When WP (I41/amd) is calculated with DFT-r2SCAN, the volume is 14.9 Å³ per atom. Experimentally, WP (Pnma) has a volume of 14.39 Å³/atom (diffraction).
When In2AgAu3Sn3 (P3m1) is calculated with DFT-HSE06, the volume is 23.7 Å³ per atom.
We ran SCAN on RbKNaSb (P-6m2) and found that its volume is 39.3 Å³ per atom.
We ran DFT-r2SCAN on LaCuO3 (R-3c) ([0001] axis strained uniaxially by -2%) and found that its volume is 11.4 Å³ per atom. As measured, unstrained LaCuO3 (R-3c) has a volume of 11.54 Å³/atom (diffraction).
When W4Mo3 (R-3m) is calculated with PET-MAD-S 1.6 (machine-learned potential), the volume is 15.9 Å³ per atom.
We ran DFT-PBEsol on GaAlNSb (Pmc21) and found that its volume is 18.2 Å³ per atom.
We ran MACE-MPA-0 (machine-learned potential) on Au4CuBi4 (I-42m) and found that its volume is 24.9 Å³ per atom.
We ran r2SCAN+D3(BJ) on Ga4TeSe2S (P3m1) and found that its volume is 25.2 Å³ per atom.